Computed values

## germanium diselenide (GeSe2) in No. 43, [100]–[010] shear strain: +5.4%
r2SCAN0 results
calculated smallest direct gap: 3.383 eV
experimental value: unstrained GeSe2 (P21/c): band gap 2.5 eV (crystalline)

## In2Al4As5P in No. 156
evGW0@r2SCAN results
calculated smallest direct gap: 1.932 eV

## HgHO in No. 12
HSE06+D3(BJ) results
calculated smallest direct gap: 0.752 eV

## MgGeP2 in I-42d, +3% biaxial strain in the (001) plane, other dimensions held
PBEsol+D3 results
calculated smallest direct gap: 1.252 eV
experimental value: unstrained MgGeP2 (sphalerite, F-43m): band gap 2.0 eV

## scandium lead tantalum oxide (ScPb2TaO6) in No. 127, -2% uniaxial strain parallel to [100]
sX-LDA results
calculated smallest direct gap: 2.372 eV

## SrAl2O4 in P21, -1.5% biaxial strain in the (010) plane, other dimensions held
LDA results
calculated smallest direct gap: 4.369 eV
experimental value: unstrained SrAl2O4 (P21): band gap 6.5 eV

## C34H22S4 in No. 12, external pressure of 0.5 GPa
HSE06+D3(BJ) results
calculated smallest direct gap: 1.178 eV
hole mass (harmonic mean over directions): 1.097 m_e

## C6H12Te2 in No. 2
GW (G0W0@r2SCAN) results
calculated smallest direct gap: 3.061 eV

## barium titanium tin oxide (BaTi2SnO6) in No. 123
HSE06 results
calculated smallest direct gap: 2.589 eV
median energy of the optical transitions: 6.529 eV

## 3R-tungsten disulfide in No. 160, [1-100]–[11-20] shear strain: +4.5%
MN15 results
calculated smallest direct gap: 3.865 eV
experimental value: unstrained WS2 (3R, R3m): smallest direct gap 2.06 eV (77 K, A exciton transition energy, exciton binding not added)

## 2H-gallium phosphide, [1-100]–[0001] shear strain: +4.5%
EV93 results
calculated smallest direct gap: 1.703 eV
experimental value: GaP (P63mc): band gap 2.19 eV (nanostructure, film, 10 K, photoluminescence excitation)

## lead zinc selenide (PbZn5Se6) in No. 156
r2SCAN+D3(BJ) results
calculated smallest direct gap: 1.339 eV

## C4H6Se in C2/c
DD-RSH-CAM results
calculated smallest direct gap: 4.260 eV

## carbon dioxide (CO2) in No. 136, external pressure of 0.5 GPa
HSE12s results
calculated smallest direct gap: 9.290 eV

## C6H4S4 in No. 14, external pressure of 6 GPa
DD-RSH-CAM results
calculated smallest direct gap: 2.092 eV

## ferroelectric thiourea (CH4N2S)
HSE06+D3 results
calculated smallest direct gap: 4.610 eV

## LuZrSbO6 in No. 149, in the LaZrSbO6 lattice
TASK results
calculated smallest direct gap: 4.399 eV

## ordered Hf0.5Zr0.25Ti0.25O2 in No. 111, +1% biaxial strain parallel to (001), zero out-of-plane strain
r²SCAN results
calculated smallest direct gap: 3.854 eV

## ordered HfS0.4Se1.2Te0.4 in No. 156, +2.4% biaxial strain parallel to (0001), zero out-of-plane strain
HSE06+D3(BJ) results
calculated smallest direct gap: 0.918 eV

## BiAs7S12 in Pm, on the lattice of BiAs7Se12
HSE06+D3(BJ) results
calculated smallest direct gap: 1.416 eV
hole mass (harmonic mean over directions): 2.667 m_e

## Li3TeS3F in No. 160
r²SCAN results
calculated smallest direct gap: 2.813 eV

## scandium lutetium tantalum oxide (ScLu2TaO7) in No. 63
PBEsol results
calculated smallest direct gap: 2.821 eV

## magnesium lead tin telluride (MgPb3Sn2Te6) in No. 156
HSE06 results
calculated smallest direct gap: 0.755 eV

## Lu2Zr2O7 pyrochlore
HSE06 results
calculated smallest direct gap: 3.969 eV